Simulation summary

At the DFT-PBEsol level, Ba8As4OH2 [I4/mmm] shows a c of 35.50 Å, a mass density of 5.276 g/cc and a mean NN distance of 2.800 Å.

According to GFN1-xTB (tight binding), rock-salt TiN [Fm-3m] (-1.5% biaxial strain in the (110) plane) has a strain energy of 4.320 meV/atom and an average in-plane stress (tensile positive) of -5.896 GPa.

At the DFT (LDA) level, a nanosheet of TlI (both in-plane lattice constants changed by +1.5%) shows a lowest Γ-point phonon frequency excluding acoustic modes (imaginary reported as negative) of 19.49 1/cm.

According to GFN1-xTB (tight binding), Si2GeSn [R3m, rhombohedral] ((0001) biaxial strain, ε = -1.2%) has a strain energy of 3.366 meV/atom and an average in-plane stress (tensile positive) of -1.725 GPa.

At the DFT-PBE level, Li8TaO6 [R-3] shows a ΔH_f of -2.03 eV/atom.

At the PET-OMat-S (machine-learned potential) level, Mg2Zn2STe3 [Pmm2, orthorhombic] shows a G_H of 17.51 GPa, a VRH Young's modulus of 46.01 GPa, a Poisson's ratio (Voigt–Reuss–Hill average) of 0.314, a longitudinal acoustic velocity (polycrystalline average) of 3.903 km/s, a polycrystalline transverse sound velocity of 2.034 km/s and a Debye temperature from elastic constants of 220.2 K.

At the PET-MAD-S 1.6 (machine-learned potential) level, delta′-Ti2N ((001) biaxial strain, ε = -0.8%) shows a cell volume per atom of 12.4 Å^3/atom. Experimentally, unstrained Ti2N (I41/amd) has a volume of 12.58 Å³/atom (diffraction).

According to GW (G0W0 from PBE), InAlAsP [Pmm2, orthorhombic] (under uniaxial strain of +2% in the [100] direction) has a calculated min. direct gap of 1.542 eV.

According to SevenNet-0 (machine-learned potential), fluorite-type CuAl2 [Fm-3m] has a B_0 of 105 GPa. Measurements on CuAl2 (I4/mcm) find a bulk modulus of 113.4 GPa (4.2 K, ultrasonic pulse-echo).

According to HSE06@PBE, a nanosheet of CdI2 has a conduction band minimum below the vacuum level of 3.47 eV.

At the DFT-PBEsol level, GdOBr [P4/nmm, tetragonal] shows a C44 of 16.41 GPa and a maximum spin magnetic moment on a single atom of 6.777 Bohr magnetons.

At the MACE-MPA-0 (machine-learned potential) level, LaYRu4P4 [C2/m] shows a ΔH_f of -1.04 eV/atom.

According to r²SCAN+rVV10, SnPtTe4 [P-3m1, trigonal] has a ΔH_f of -0.29 eV/atom.

According to DFT (LDA), V2CO [R-3m, rhombohedral] has a length of lattice vector a of 2.903 Å, a c of 14.45 Å, a mass density of 6.137 g/cc and a mean NN distance of 2.018 Å.

At the DFT (LDA) level, Bi3SbS3Te3 [R3m, rhombohedral] (under uniaxial strain of +2% in the [1-100] direction) shows a cell volume per atom of 28.3 Å^3/atom.

At the DFT (LDA) level, Zn3P2 [P-3m1] shows an electronic DOS in a window of about ±0.2 eV centered on the Fermi energy of 0.214 states/eV per atom.